Simulation summary

According to SCAN, cubic NaNbO₃ has a calculated minimum direct energy gap of 2.879 eV. When NaNbO3 (Pbcm) is measured, the smallest direct gap is 4.45 eV (295 K, spectroscopic ellipsometry).

At the PBE+D3(BJ) level, WPtS₂Se₂ (space group P3̄m1) shows a formation energy from the elements of -0.35 eV/atom.

At the r2SCAN meta-GGA level, D019 V3Sn (space group P63/mmc) (at 2 GPa) shows a lattice parameter a of 5.593 Å, a length of lattice vector c of 4.489 Å, a volumetric mass density of 7.415 g/cc, a nearest-neighbor distance averaged over all atoms of 2.594 Å, a shortest Sn–neighbor distance in the first coordination shell of 2.801 Å and a maximum distance from Sn to its first-shell neighbors of 2.859 Å. In the lab, V3Sn (P63/mmc) at ambient pressure shows a = 5.694, c = 4.555 Å (diffraction).

At the r2SCAN meta-GGA level, ThBiTe (space group P4/nmm) shows a lattice parameter a of 4.526 Å, a length of lattice vector c of 9.235 Å, a volumetric mass density of 9.981 g/cc and a nearest-neighbor distance averaged over all atoms of 3.269 Å.